MnF3 (manganese(III) fluoride) [C2/c, no. 15], double counting: following, bands: r2scan, kelvin: 600; r2SCAN+DMFT at 600 K; fractional character of one magnetic ion type at the poorer band-gap edge from DMFT 84 %
Sr3Nb2As4 [P21/c]; r2SCAN meta-GGA; density 5.12 g/cm^3; energy above the convex hull of competing phases 115 meV atom⁻¹; E_coh 4.29 eV/atom; N(E_F) 0.52 per eV per atom
NbTaO4F2 [P1, no. 1]; r2SCAN meta-GGA; magnetization M 0.00 Bohr magnetons per atom
Na2SiH6 [P-3m1, no. 164]; r2SCAN meta-GGA; E_form -0.14 eV/atom
Mo5O14Cl2 [Cm, no. 8]; r2SCAN+rVV10; density 4.18 g/cm^3; energy above the convex hull of competing phases 31 meV atom⁻¹; E_coh 5.41 eV/atom
Mn2VTa [Fm-3m, no. 225]; r2SCAN meta-GGA; E_form -0.09 eV/atom
HfSb(100) slab [P213, no. 198]; GGA-PBEsol; E_vac − E_F 4.01 eV
CsRbSc6In6N2O4F40 [P-1, no. 2]; r2SCAN meta-GGA; B_0 23 GPa
Al2Mo [Immm, no. 71]; r2SCAN meta-GGA; calculated band gap 0.00 eV; vs observed: Al2Mo (phase not stated): band gap 0 eV (metallic, no gap)
WMn2CdO6 [P-1, no. 2]; r2SCAN+U+rVV10; magnetization M 0.00 Bohr magnetons per atom
Sn2W3 [P-3m1, no. 164]; r2SCAN meta-GGA; density 11.41 g/cm^3; energy above the convex hull of competing phases 52 meV atom⁻¹; E_coh 6.03 eV/atom; N(E_F) 0.27 per eV per atom
Ga2Zr [Imma, no. 74], treated as non-magnetic; r2SCAN meta-GGA; mean atomic volume 17.4 A^3/atom; vs observed: Ga2Zr (Cmmm): volume 17.69 Å³/atom (diffraction)
Ca5As8 [C2/m, no. 12]; HSE06 hybrid DFT; calculated band gap 1.20 eV
Cu3FeIn2Te6 [P-4m2], (116) surface; r2SCAN+rVV10; surface energy per unit area 0.47 J m-2
Ag2SrF4 [I4/mmm, no. 139]; r2SCAN+rVV10; mean atomic volume 14.5 A^3/atom
Hf4NiB [P63/mmc]; r2SCAN meta-GGA; calculated band gap 0.00 eV
Pb2AsI [R-3m]; HSE06 with spin-orbit coupling; calculated band gap 0.00 eV
Mg4HfN4 [P1]; r2SCAN meta-GGA; density 5.16 g/cm^3; energy above the convex hull of competing phases 83 meV atom⁻¹; E_coh 4.77 eV/atom
CdScCeH7 [C2/m, no. 12]; r2SCAN meta-GGA; E_form -0.42 eV/atom
VCrAgO4 [Pmmn, no. 59]; r2SCAN+U; E_form -1.89 eV/atom
Ba2NiPdO5 [Cmmm]; r2SCAN+U; mean atomic volume 14.3 A^3/atom
hexagonal Mn5Si3 [P63/mcm]; r2SCAN meta-GGA; density 5.89 g/cm^3; energy above the convex hull of competing phases -60 meV atom⁻¹; E_coh 4.15 eV/atom; N(E_F) 0.35 per eV per atom; vs observed: density 6.02 g/cm³ (X-ray)
PdRh3Fe8 [P4/mmm, no. 123]; r2SCAN meta-GGA (remark: the magnetic order is undecided); largest local moment 3.16 μ_B; saturation magnetic polarisation J_s 2.06 T; magnitude of the spin polarisation P at the Fermi energy 63 %; magnetic energy difference ΔE = E_other − E_FM (lowest-energy other order) 0.0 meV per magnetic atom
La2SiN2S2 [C2221]; r2SCAN+rVV10 (remark: the magnetic order is undecided); largest local moment 0.09 μ_B; saturation magnetic polarisation J_s 0.02 T; magnitude of the spin polarisation P at the Fermi energy 38 %
CoAlO3 [R-3]; r2SCANh; mean atomic volume 8.4 A^3/atom
CaSn2P2 [R-3m]; rev-vdW-DF2; magnetization M 0.00 Bohr magnetons per atom
CrMgF7 [Imma, no. 74]; r2SCAN+U; modulus of rigidity 17 GPa; E 40 GPa
Ni2CoGe2 [Pbcm, no. 57]; r2SCAN meta-GGA; largest local moment 1.07 μ_B; saturation magnetic polarisation J_s 0.00 T; magnitude of the spin polarisation P at the Fermi energy 0.00 %; magnetic energy difference ΔE = E_other − E_FM (lowest-energy other order) -42.4 meV per magnetic atom
ZnCdSi2As4 [I-4, no. 82], light: 638, lifetime: 1, gap: HSE06, bands: semilocal; HSE06, with r2SCAN's spin-orbit correction; calculated bandgap of the PV cell absorber 1.61 eV
HfGeAs2 [Cmcm, no. 63]; r2SCAN+rVV10; magnetization M 0.00 Bohr magnetons per atom
VIn2Cd4Li5S12 [P-4, no. 81], start: r²SCAN; derived from DFT (r2SCAN); r²SCAN bandgap before the G₀W₀ correction 0.95 eV
TiCuSe2 [Cm, no. 8]; r2SCAN meta-GGA (remark: the magnetic order is undecided); magnetization M 0.00 Bohr magnetons per atom